Simulation summary

We ran DFT-PBEsol on CdCuCsSeS (C2/m) (remark: doubtful) and found that its harmonic mean of the directional hole effective masses is 1.148 m₀. When carbon-site boron (site 2 of 2) in Ga$_{2}$Hf$_{5}$C$_{3}$ (C2/m) (substituted fraction x = 1/9) is calculated with PET-OMat-S (machine-learned potential), the substitutional energy is 1.15 eV. We ran hybrid DFT (HSE06) on a neutral Hf vacancy in HfCr2 (Fd-3m) (24-atom cell, Hf-rich) (remark: doubtful: it includes the strain energy of another functional's geometry) and found that its defect formation energy is 6.22 eV. We ran PET-OMat-S (machine-learned potential) on a (100)-oriented HfNiAs$_{2}$ surface (P4/nmm) (7.6 Å thick layer) and found that its E$_{surf}$ is 1.11 J/m^2. When Cu$_{2}$SrO$_{2}$ (I4$_{1}$/amd) is calculated with hybrid DFT (HSE06), the calculated bandgap energy is 3.26 eV. Experimentally, it has a band gap of 3.3 eV. We ran HISS on a (11$\bar{2}$0)-oriented ordered In$_{0.5}$Al$_{0.5}$Se surface (R3m) (3.7 Å thick layer) and found that its VBM depth below vacuum is 6.26 eV. When a (010)-oriented HfBa$_{2}$OS$_{3}$ surface (Immm) (12.4 Å thick layer) is calculated with HSEsol, the VBM depth below vacuum is 4.79 eV. When a (11$\bar{2}$0)-oriented InNi$_{2}$CoSb surface (P$\bar{6}$m2) (8.2 Å thick layer) is calculated with hybrid DFT (HSE06) (remark: doubtful), the work function Φ is 4.29 eV. When YSc6InN8 (R3m) is calculated with BEEF-vdW, the calculated widest band gap in the vicinity of the Fermi level is 0.328 eV and the calculated highest occupied to lowest unoccupied eigenvalue gap is 0.328 eV. We ran hybrid DFT (HSE06) on a (100)-oriented KHBr$_{2}$ surface (I4/mcm) (3.6 Å thick layer) and found that its E$_{vac}$ − E$_{CBM}$ is 1.74 eV. We ran PET-OMat-S (machine-learned potential) on ordered Sn$_{0.375}$Si$_{0.125}$Ge$_{0.5}$C (Fmm2) and found that its polycrystalline P-wave velocity is 7.169 km s⁻¹, its shear sound speed (polycrystalline) is 4.443 km s⁻¹ and its Debye temperature Θ$_{D}$ from the average sound velocity is 613.4 K. When a neutral titanium antisite on the niobium site (site 2 of 2) in NbTi (I4/mmm) (32-atom supercell, Ti-rich conditions) is calculated with DFT (r2SCAN), the defect formation energy is 0.10 eV. When TaZrScO$_{6}$ (P4$_{2}$nm) is calculated with WC, the harmonic mean of the directional hole effective masses is 1.971 m₀. When the neutral selenium vacancy (site 2 of 3) in TiBa$_{2}$Se$_{4}$ (P2$_{1}$/m) (vs. pure elements, 28 atoms/cell) is calculated with DFT-PBEsol, the defect formation energy is 3.90 eV. When a neutral iridium antisite on the silicon site in Ir$_{2}$LaGeSi (I4mm) (25-atom host supercell) is calculated with r2SCAN+SOC, the DOS near E$_{F}$ (about ±0.4 eV) is 0.390 states/eV per atom. When MgCa$_{4}$ (I4/m) is calculated with DFT (r2SCAN), the DOS near E$_{F}$ (about ±0.2 eV) is 1.078 states/eV per atom.